First-principles data

Calculations on CaHfO3 (Imma) with r²SCAN yield a static dielectric constant κ of 50.
With r2SCAN+rVV10, we obtain for CsCl-type PbTe a Fermi-level density of states g(E_F) in the presence of SOC of 0.78 per eV per atom.
Calculations on rhombohedral B₁₃C₂ with r²SCAN yield a frequency-pressure slope of the highest phonon mode of 4.1 cm-1/GPa, a Gruneisen parameter of the highest phonon mode of 0.60, a lowest mode gamma of vibrations at 50 cm-1 or higher of -0.98 and a bulk modulus of 229 GPa. In the lab, B13C2 (R-3m) shows a bulk modulus of 222 GPa (trigonal boron carbide, ordered, single crystal, 293 K, single-crystal XRD in diamond anvil cell).
Calculations on β-ZnP₂ (calculated at 600 K) with r²SCAN yield a lattice thermal conductivity along the a axis of 8.1 W/mK, a κ_ph ∥ b of 7.8 W/mK and a c-axis phonon thermal conductivity k_ph of 9.3 W/mK.
Calculations on conduction electrons in TmBi₂O₄Br (P4/mmm) with r2SCAN + SOC yield a S at carrier concentration 1e+18 cm⁻³ and T = 300 K of -339 μV K⁻¹, a S at carrier concentration 1e+19 cm⁻³ and T = 300 K of -157 μV K⁻¹ and a S at carrier concentration 1e+20 cm⁻³ and T = 300 K of -44 μV K⁻¹.
With r2SCAN+rVV10, we obtain for AgMgGaSe₃ (Cm) a one-dimensional rms displacement of Ag atoms at 298 K of 0.189 Å, a one-dimensional rms displacement of Mg atoms at 298 K of 0.137 Å, a one-dimensional rms displacement of Ga atoms at 298 K of 0.120 Å and a one-dimensional rms displacement of Se atoms at 298 K of 0.129 Å.
With HSE06 + SOC, we obtain for conduction electrons in CaTiSi₂O₇ (C2) (remark: The electrons are so heavy that they may hop rather than move in bands, which the calculation assumes) a maximum S²σ/τ at room temperature of 4.8 ×10¹⁰ W/(m K² s), a maximum S²σ/τ at 600 K of 5.7 ×10¹⁰ W/(m K² s) and a maximum S²σ/τ at 900 K of 6.4 ×10¹⁰ W/(m K² s).
With HSE06 + SOC, we obtain for conduction electrons in ordered Ga₀.₈₇₅Al₀.₁₂₅Sb (F4̄3m) a maximum S²σ/τ at room temperature of 9.3 ×10¹⁰ W/(m K² s), a maximum S²σ/τ at 600 K of 35 ×10¹⁰ W/(m K² s) and a maximum S²σ/τ at 900 K of 72 ×10¹⁰ W/(m K² s).